Within r2SCAN, Cd2Sc3AlO8 (space group R-3m) is found to have a volume of 12.4 Å³/atom.
Within HSE06+D3(BJ), Sb4Se3 (space group R-3m, rhombohedral) (+1.5% (0001) biaxial strain) is found to have a volume of 26.6 Å³/atom.
Within r2SCAN-L, SrNiRuGe2 (space group I-4m2, tetragonal) (-1.6% (100) biaxial strain) is found to have a volume of 18.3 Å³/atom.
In experiments on C13H11Br2N2Sb (Cm), the volume is 12.23 Å³/atom (120 K, diffraction). Within HSE06, C13H11Br2N2Sb (space group Cm, monoclinic) is found to have a volume of 14.9 Å³/atom.
Within PBEsol, Ga2BPAs2 (space group Imm2, orthorhombic) (+3% (001) biaxial strain) is found to have a volume of 19.1 Å³/atom.
Experimentally, unstrained CaTiO3 (I4/mcm) has a volume of 11.76 Å³/atom (298 K, diffraction). tetragonal calcium titanium trioxide (-1.5% (001) biaxial strain) was studied in PBEsol, where its volume equals 10.8 Å³/atom.
Within r2SCAN, RuPt2Ni2Ga5 (space group P4mm, tetragonal) (at a pressure of 2 GPa) is found to have a volume of 13.3 Å³/atom.
SrAl2As2 (space group R-3m, rhombohedral) was studied in PBEsol, where its volume equals 24.5 Å³/atom.
Mn2IrCo2PdGa2 (space group P-4m2, tetragonal) (+2.4% (001) biaxial strain) was studied in r2SCAN, where its volume equals 13.4 Å³/atom.
Within r2SCAN, Zr5Sb4 (space group P63/mcm, hexagonal) (-3% (11-20) biaxial strain) is found to have a volume of 21.6 Å³/atom.
Within SG4, Ag5Al7 (space group Amm2, orthorhombic) is found to have a volume of 16.3 Å³/atom.
Ge2Te3 (space group P-31m) was studied in rev-vdW-DF2, where its volume equals 29.5 Å³/atom.
Within EAM (force field), CoNiCu3 (space group Imm2, orthorhombic) is found to have a volume of 11.5 Å³/atom.
calcium dioxide (space group I4/mmm, tetragonal) was studied in MACE-MPA-0 (machine-learned potential), where its volume equals 12.8 Å³/atom.
PtPd2In (space group P4/mmm, tetragonal) was studied in rMS-RPBEl, where its volume equals 15.9 Å³/atom.
HfCd (space group P4/nmm) was studied in LDA, where its volume equals 19.7 Å³/atom.